First-principles data

formula, symmetry, system, method, remark, highest optical phonon frequency at Γ [cm-1], experimental value
ZnHgBr4, -, "ultrathin sheet, +2.4% biaxial strain in its plane", PET-MAD-S 1.6 (machine-learned potential), without LO-TO splitting, 171, -
SrBaTi2O6, P4/mmm, -, CHGNet 0.3.0 (machine-learned potential), without LO-TO splitting, 720, -
rock-salt LiCl, Fm-3m, "+4.5% biaxial strain in the (110) plane, other dimensions held", GGA-PBEsol, without LO-TO splitting, 167, "LiCl (Fm-3m): highest zone-centre phonon 201 cm⁻¹ (film, far-infrared transmission)"
GaAl2AsSb2, "Pm, no. 6", -, GGA-PBE, without LO-TO splitting, 335, -
Pt10HgPbSi2, Pmmm, -, PET-OMat-S (machine-learned potential), without LO-TO splitting, 353, -
YAg2, "I4/mmm, no. 139", -, PET-OMAD-S (machine-learned potential), without LO-TO splitting, 177, -
ruthenium (Ru), -, -1.6% biaxial strain in the (10-10) plane, EAM (force field), without LO-TO splitting, 295, -
Ag2AlGaSe4, "I-4, no. 82", -, LDA, without LO-TO splitting, 348, -